Simulation summary

Compound & Symmetry & System & Theory & Remark & Calculated smallest valence-to-conduction band gap at the same k-point [eV] & experiment \\
\hline
Ga$_{2}$InLuN$_{4}$ & No. 82 & - & HSE06 & - & 2.756 & - \\
stannite SnCdAg$_{2}$S$_{4}$ & - & with the lattice vectors of Ag$_{2}$ZnSnS$_{4}$ & HSEsol & - & 1.289 & - \\
SiO$_{2}$ (silica) & No. 14 & -2.4% biaxial strain parallel to (001) & HSE06 & - & 7.638 & unstrained SiO2 (P42/mnm): optical gap = 8.75 eV (single crystal, 290 K, optical absorption threshold) \\
Ga$_{3}$SiCN$_{3}$ & No. 6 & - & r²SCAN+D3(BJ)-ATM & - & 3.087 & - \\
NbIrAgAl & F-43m & - & HISS & doubtful & 1.468 & - \\
wurtzite boron phosphide & No. 186 & -2.4% uniaxial deformation along [0001] & HSE06 & - & 3.516 & BP (F-43m): smallest direct gap = 4.25 eV (film, photo- and electroreflectance) \\
SO$_{3}$ (sulphur trioxide) & No. 14 & +3% biaxial strain parallel to (010), zero out-of-plane strain & PBE0-1/3 & - & 9.320 & - \\
SiSbH & No. 156 & - & HSE06+D3(BJ) & - & 2.721 & - \\
TlSbTeO$_{6}$ & No. 149 & -1% biaxial strain parallel to (0001) & HSE06 & - & 3.336 & - \\
ordered Sr$_{0.2}$Ca$_{0.8}$O & No. 12 & +0.8% biaxial strain parallel to (001) & r²SCAN & - & 4.367 & - \\
ordered Ca$_{0.25}$Sr$_{0.75}$S & No. 123 & +1.5% biaxial strain parallel to (100) & PBEsol & - & 2.245 & - \\
Ag$_{2}$PbSe$_{2}$ & No. 164 & - & r²SCAN & - & 0.736 & - \\